r²SCAN predicts that ZnTiB2O6 (C2/c) has a net magnetic moment μ of 0.00 Bohr magnetons per atom.
GGA-PBE predicts that CsCl-type TiN (Pm-3m, No. 221) has a mean atomic volume of 9.2 Å³/atom. In the lab, TiN (Fm-3m) shows a volume of 9.49 Å³/atom (diffraction).